{"compound": "MgPt₂SrTi", "space_group": "I-4m2, no. 119", "method": "DFT (PBEsol)", "bulk modulus [GPa]": 95}
{"compound": "Ge₂MoSi₂W", "space_group": "P4/mmm, no. 123", "method": "DFT (PBEsol)", "bulk modulus [GPa]": 205}
{"compound": "Cl₄H₂LiRb", "space_group": "I222, no. 23", "method": "DFT (r2SCAN)", "bulk modulus [GPa]": 15}
{"compound": "Pb₂S₂SnTe", "space_group": "P-3m1, no. 164", "method": "DFT (PBEsol)", "bulk modulus [GPa]": 54}
{"compound": "In₅NiPd₄", "space_group": "P4/mmm, no. 123", "method": "DFT (PBEsol)", "bulk modulus [GPa]": 138}
{"compound": "Ag₃AuRh₂Zn₆", "space_group": "I4mm, no. 107", "method": "DFT (PBEsol)", "bulk modulus [GPa]": 137}
{"compound": "Ag₂GeHgS₃Se", "space_group": "Cm, no. 8", "method": "DFT (PBEsol)", "bulk modulus [GPa]": 58}
{"compound": "Li3Lu3SeS5", "space_group": "Cm", "method": "hybrid DFT (HSE06)", "bulk modulus [GPa]": 51}
{"compound": "CGe₂Si₇", "space_group": "Imm2, no. 44", "method": "GFN1-xTB (tight binding)", "bulk modulus [GPa]": 99}
{"compound": "AlGa₃N₃P", "space_group": "Pm, no. 6", "method": "SevenNet-l3i5 (machine-learned potential)", "bulk modulus [GPa]": 119}
{"compound": "F₆FrNb", "space_group": "R-3, no. 148", "method": "DFT (r2SCAN)", "bulk modulus [GPa]": 15}
{"compound": "CoFeNi₃", "space_group": "Cm, no. 8", "method": "MACE-MPA-0 (machine-learned potential)", "bulk modulus [GPa]": 197}
{"compound": "LaRh", "space_group": "P2₁/m, no. 11", "method": "DFT (PBEsol)", "bulk modulus [GPa]": 85}
{"compound": "MnScSi", "space_group": "P4/nmm, no. 129", "method": "DFT (PBEsol)", "bulk modulus [GPa]": 120}
{"compound": "La3YSi4", "space_group": "Amm2", "method": "DFT (PBEsol)", "bulk modulus [GPa]": 76}
{"compound": "ordered Mg₀.₅Zn₀.₅Pt₃", "space_group": "Fm-3m, no. 225", "method": "PET-OMat-S (machine-learned potential)", "bulk modulus [GPa]": 188}
{"compound": "ZnHg2Se3", "space_group": "Cm", "method": "PET-OMat-S+D3(BJ) (machine-learned potential)", "bulk modulus [GPa]": 52}
{"compound": "Ag₃Hf₃Hg₂MgTi₃", "space_group": "Cmm2, no. 35", "method": "MACE-MPA-0 (machine-learned potential)", "bulk modulus [GPa]": 84}
{"compound": "NbMo3S4Se4", "space_group": "P-6m2", "method": "rVV10", "bulk modulus [GPa]": 53}
{"compound": "Ta5VSi2", "space_group": "P-4m2", "method": "DFT (PBEsol)", "bulk modulus [GPa]": 209}
{"compound": "O₄SiTi", "space_group": "P-42₁m, no. 113", "method": "rigid-ion Morse (force field)", "bulk modulus [GPa]": 259}
{"compound": "MoIr5Al4", "space_group": "P4/mmm", "method": "DFT (PBEsol)", "bulk modulus [GPa]": 263}
{"compound": "Nb₂Se₃Ta", "space_group": "R32, no. 155", "method": "DFT (PBEsol)", "bulk modulus [GPa]": 171}
{"compound": "NiSi", "space_group": "Pmmn, no. 59", "method": "hybrid DFT (HSE06)", "bulk modulus [GPa]": 190, "observed": "bulk modulus = 162 GPa (powder, 300 K, diamond anvil cell XRD to 44 GPa)"}